Computed values

| compound | space group | method | calculated Eg (direct) [eV] | measured |
|---|---|---|---|---|
| copper(I) gallium oxide | Pna21 | HSE06 | 1.56 | optical gap 1.47 eV (at an unstated temperature, by diffuse reflectance, on a powder) |
| Cd2SCl2 | I-4m2 | HSE06 | 3.27 | - |
| K2Li2TiSe4 | Ibam | HSE06 | 2.83 | - |
| CuSrTeF | P4/nmm | HSE06 | 2.54 | - |